Computed values

Task: estimate the DFT-HSE06 result for Pd$_{5}$Ga (Pmmn, orthorhombic).
Answer: formation energy -0.4 eV per atom

Q: What does DFT-PBEsol give for Nb$_{2}$Co$_{4}$Pt$_{3}$ (P$\bar{3}$m1, trigonal)?
A: The formation energy is -0.2 eV per atom.

Q: What does PET-OMAD-S (machine-learned potential) give for CdSn4Se5 (I4/m)?
A: The arithmetic mean of the Voigt and Reuss shear moduli is 20.50 GPa, the Young's modulus (Voigt–Reuss–Hill average) is 54.60 GPa, the elastic modulus C$_{11}$ is 105.8 GPa, the elastic modulus C$_{12}$ is 40.68 GPa, the elastic modulus C$_{13}$ is 18.29 GPa and the elastic modulus C$_{33}$ is 121.5 GPa.

Q: What does DFT-HSE06 give for Ag$_{2}$Se (Cmcm, orthorhombic)?
A: The V/N is 24 Å³ per atom.
Measurements on Ag2Se (P212121) find a volume of 19.80 Å³/atom (diffraction).

Task: estimate the DFT-r2SCAN result for Pd$_{3}$Sn (P6$_{3}$/mmc, hexagonal) (at the lattice parameters of Ag$_{3}$Sn).
Answer: calculated band gap E$_{g}$ 0.0 eV

Task: estimate the DFT (LDA) result for hcp In (P6$_{3}$/mmc, hexagonal).
Answer: average DOS within approximately ±0.2 eV of the Fermi level 0.443 states/eV per atom, mean carrier speed at the Fermi energy 14.09 10⁵ m/s and structural energy difference relative to the I4/mmm form 7.24 meV atom⁻¹

Task: estimate the DFT-PBEsol result for Ba$_{3}$MnSb$_{2}$O$_{6}$ (P$\bar{3}$m1, trigonal) (under 6 GPa pressure).
Answer: V/N 16 Å³ per atom

Task: estimate the PET-OMat-S+D3(BJ) (machine-learned potential) result for Ti2PtNiSi2 (R3m).
Answer: arithmetic mean of the Voigt and Reuss shear moduli 84.74 GPa, Young's modulus (Voigt–Reuss–Hill average) 218.2 GPa, elastic modulus C$_{11}$ 281.5 GPa, elastic modulus C$_{12}$ 116.6 GPa, elastic modulus C$_{13}$ 108.5 GPa and elastic modulus C$_{33}$ 307.4 GPa

Q: What does DFT-HSE06 give for CrPtPd$_{6}$ (P4/mmm, tetragonal)?
A: The V/N is 15 Å³ per atom.

Q: What does DFT-r2SCAN give for In4C3 (R-3m)?
A: The a-axis lattice constant is 3.748 Å, the c is 29.34 Å, the mass density is 6.913 g cm⁻³, the average nearest-neighbor distance ⟨d$_{NN}$⟩ is 2.235 Å, the shortest C–neighbor distance in the first coordination shell is 2.190 Å and the d$_{max}$ from C to its first coordination shell is 2.453 Å.

Task: estimate the DFT-PBEsol result for PbGaBO$_{4}$ (Pnma, orthorhombic).
Answer: calculated band gap E$_{g}$ 3.1 eV

Q: What does DFT-r2SCAN give for Cu$_{3}$AsS$_{4}$ (I$\bar{4}$2m, tetragonal) (under biaxial strain of +2.4% in the (100) plane, other dimensions fixed)?
A: The average nearest-neighbor distance ⟨d$_{NN}$⟩ is 2.299 Å, the shortest S–neighbor distance in the first coordination shell is 2.288 Å and the d$_{max}$ from S to its first coordination shell is 2.336 Å.

Task: estimate the DFT-r2SCAN result for Hf$_{4}$SiC$_{3}$ (P6$_{3}$/mmc, hexagonal).
Answer: calculated band gap E$_{g}$ 0.0 eV

Q: What does GAM give for TaTiCo6 (I4mm) (remark: doubtful)?
A: The R(589 nm) is 62.94 %, the optical constant n at 589 nm is 4.422, the k at 589 nm is 4.281, the optical constant n at 193 nm is 0.976 and the k at 193 nm is 2.086.

Q: What does PET-OMAD-S (machine-learned potential) give for chalcopyrite CdSiAs$_{2}$ (I$\bar{4}$2d, tetragonal) (+1% strain applied along the [001] axis)?
A: The strain energy is 0.407 meV atom⁻¹ and the tension-positive uniaxial stress is 0.536 GPa.

Q: What does DFT-HSE06 give for Pb$_{5}$CdSeTe$_{5}$ (P3m1, trigonal)?
A: The electron effective mass is 0.15 m₀.